First-principles data

Within r2SCAN+rVV10, InBi4F in P-3m1 is found to have a computed band gap Eg of 0.00 eV.
Within r2SCAN+rVV10, harmonic, BaAuSb in P6_3/mmc is found to have an RMS displacement of Sb along one axis at 298 K (r2SCAN+rVV10) of 0.100 Å.
Within DFT (r2SCAN), Ni2CuAl in Fm-3m is found to have a largest atomic magnetic moment of 0.17 μB, a magnetisation μ0M of 0.08 T, a magnitude of the spin polarisation of the Fermi-level density of states of 12 % and a magnetic energy difference ΔE = E_other − EFM (lowest-energy other order) of 1 meV per magnetic atom.
AuCu3-type YPt3 was studied in DFT (r2SCAN), where its spectral bandwidth of optical hyperbolicity equals 0.00 eV, its C* equals 9, its CIELAB lightness equals 81, its color coordinate a* equals -4, its color coordinate b* equals -8 and its smallest principal value of ħω_p equals 5.06 eV.
Ta5Mo2 in I4/mmm was studied in DFT (r2SCAN), where its fraction of incident solar radiation absorbed by a flat surface equals 35 %, its −Re(ε)/Im(ε) at a wavelength of 633 nm equals 0.00, its R at 633 nm equals 51 %, its light transmittance τv of a layer of thickness 10 nm under daylight illumination equals 24 %, its polarization-dependent reflectance difference (633 nm) equals 0 points and its intermediate-to-maximum principal plasma frequency ratio equals 1.
Within phonons alone in r2SCAN, at 300 K, LiPtH in P4/mmm is found to have a r2SCAN electron mean free path at room temperature of 31.9 nm.
Within self-consistent phonons (a learned potential corrected by r2SCAN+rVV10, on DFT's structure as the potential relaxed it when warm), KInTe2 in I4/mcm (temperature: 300) is found to have a lowest static phonon frequency in the supercell at room temperature (SCPH, r2SCAN-corrected potential) of 26 cm⁻¹, a static frequency of the softest cell-doubling mode at room temperature (SCPH, r2SCAN-corrected potential) of 32 cm⁻¹, a static frequency of the lowest Γ-point optical phonon at room temperature from SCPH with an r2SCAN-corrected potential of 51 cm⁻¹, an anharmonicity measure σ at room temperature from SCPH with an r2SCAN+rVV10-corrected potential of 0.23, a mean atomic volume at room temperature by SCPH with an r²SCAN-corrected machine-learned force field of 34.66 A^3/atom and a vibrational free energy at room temperature from SCPH with an r2SCAN-corrected potential of -64.2 meV atom⁻¹. In experiments on KInTe2 (I4/mcm), the volume is 33.78 Å³/atom (296 K, diffraction).
Within a learned potential, at 300 K with vibrations, on a structure that the potential relaxed and DFT didn't, LiCrF4 in Cmmm is found to have a vibrationally corrected equilibrium volume at room temperature (machine learning interatomic potential) of 10.73 A^3/atom.
Within r2SCAN, of the electrons alone, LiLuO2 in R-3m is found to have a refr. index of 1.920 and an optical birefringence of 0.205.
thallium antimony sulfide in R-3m was studied in hybrid DFT (HSE06), where its formation enthalpy equals -0.29 eV atom⁻¹.
Lu7Y2Pd6Cu in C2/m was studied in DFT (r2SCAN), where its ω_max(Γ) without LO-TO splitting equals 167 cm⁻¹, its minimum optical vibrational frequency equals 19 cm⁻¹ and its vibrational frequency of yttrium moving in phase with its own copies equals 120 cm⁻¹.
Within DFT (r2SCAN), perovskite-type cadmium metagermanate is found to have a calculated density of 7.54 g cm⁻³, an energy relative to the most stable decomposition products of 82 meV atom⁻¹ and a crystal binding energy relative to isolated atoms of 4.26 eV atom⁻¹. As measured, CdGeO3 (diopside type, C2/c) has a density of 5.7 g/cm³ (direct density measurement).
LuPb2 in I4/mmm was studied in r2SCAN+rVV10, where its net transport spin polarization along the majority-spin direction equals 0.0 %, its root-mean-square Fermi speed ⟨v_F²⟩^(1/2) equals 7.63 10⁵ m/s, its min. plasma freq. over all directions equals 6.25 eV, its electron mean free path–resistivity product λρ_0 equals 8.3 10⁻¹⁶ Ω m², its ρλ along the best axis equals 7.7 10⁻¹⁶ Ω m² and its (ρλ)_max (worst axis) equals 9.7 10⁻¹⁶ Ω m².
Within DFT (r2SCAN), Zr4P4S in I4/m is found to have a fraction of incident solar radiation absorbed by a flat surface of 54 %, a −Re(ε)/Im(ε) at a wavelength of 633 nm of 0.00 and a R at 633 nm of 38 %.
Within DFT (r2SCAN), Na2NiRuAs2 in P4/nmm is found to have a computed band gap Eg of 0.00 eV.
Ge2SeI2 in R-3m was studied in r2SCAN+D4, where its formation enthalpy equals -0.23 eV atom⁻¹.
Within the learned potential PET-OMATPES, at its own relaxed structure and not DFT's, Ba2EuS7 in C2 is found to have a MLIP-relaxed volume of 26.03 A^3/atom, an E_f (MLIP energies, MLIP-relaxed geometries) of -1.458 eV atom⁻¹ and a machine-learned force field energy above the hull of competing phases at MLFF-optimised geometries of 98 meV atom⁻¹.
Within phonons alone in PBEsol, at 300 K, LiCa2Ga in Fm-3m is found to have an electronic mean free path ℓ at room temperature of 6.3 nm.
Within an independent-particle absorption spectrum (r2SCAN+rVV10, shifted to HSE06's gap), LiGe2N3 in Cmc2_1 is found to have an optical anisotropy Δn (589 nm) of 0.030, an index of refraction at 589 nm of 2.17 and a computed offset of the absorption edge above Eg of 0.04 eV.
Within DFT (r2SCAN), CaPo6Te2 in P4/nmm is found to have a calculated density of 7.92 g cm⁻³, an energy relative to the most stable decomposition products of 58 meV atom⁻¹, a crystal binding energy relative to isolated atoms of 2.57 eV atom⁻¹ and a DOS at EF of 0.32 per eV per atom.
Within r2SCAN+rVV10, Ba2ZnSe3 in Cmc2_1 is found to have a net magnetic moment μ of 0.00 μB/atom.
rock salt hafnium nitride in Fm-3m (wavelength: 633, thickness: 10) was studied in r2SCAN, for the best-conducting or the mean polarisation, where its lowest plasmon energy (best-conducting or mean polarization) equals 3.57 eV.
BaSmO(BO3) in P-6m2 was studied in DFT (r2SCAN), where its cell volume per atom equals 14.9 A^3/atom.
Within r2SCAN+U, chromium antimonate in Cmmm is found to have a largest atomic magnetic moment of 2.44 μB, a magnetisation μ0M of 0.00 T and a magnetic energy difference ΔE = E_other − EFM (lowest-energy other order) of -2 meV per magnetic atom.
Within r2SCAN+rVV10, NaCrSe in P4/nmm is found to have a net magnetic moment μ of 0.00 μB/atom.
cadmium hydroxide in P-3m1 was studied in r2SCAN+rVV10, where its net magnetic moment μ equals 0.00 μB/atom.
anti-CdCl2-type caesium oxide was studied in r2SCAN+rVV10, where its cell volume per atom equals 31.9 A^3/atom. Experimentally, it has a volume of 33.10 Å³/atom (diffraction).
CeThN2Te in P4/nmm (temperature: 300) was studied in Boltzmann equation in PET-OMat, on a structure that the potential relaxed and DFT didn't, where its MLIP-BTE ⟨κ_lat⟩ at room temperature equals 8.09 W m-1 K-1, its lattice thermal conductivity along the most conductive direction at room temperature from the Boltzmann transport equation with a machine-learned potential equals 11.41 W m-1 K-1, its lowest directional lattice thermal conductivity at room temperature from the Boltzmann transport equation with a machine-learning interatomic potential equals 1.45 W m-1 K-1, its lattice thermal conductivity anisotropy ratio κ_max/κ_min at room temperature (BTE, machine-learned potential) equals 7.89, its average lattice thermal conductivity without isotope scattering at room temperature from the Boltzmann transport equation with a machine-learned interatomic potential equals 8.24 W m-1 K-1 and its mode-averaged relative phonon linewidth ⟨Γ/ω⟩ (MLFF + BTE, 300 K) equals 1.3 %.
Ca2InTa3O10 in P4/mmm was studied in DFT (r2SCAN), where its formation enthalpy equals -2.97 eV atom⁻¹.
Within DFT (r2SCAN), lead hydroxybromide in P6_3mc is found to have a formation enthalpy of -1.13 eV atom⁻¹.
Within DFT (r2SCAN), Sc2TcAg in P4/mmm is found to have a calculated density of 6.69 g cm⁻³, an energy relative to the most stable decomposition products of -16 meV atom⁻¹, a crystal binding energy relative to isolated atoms of 4.60 eV atom⁻¹ and a DOS at EF of 0.60 per eV per atom.
Within r2SCAN+rVV10, CsGeBr3 in P4mm is found to have a net magnetic moment μ of 0.00 μB/atom.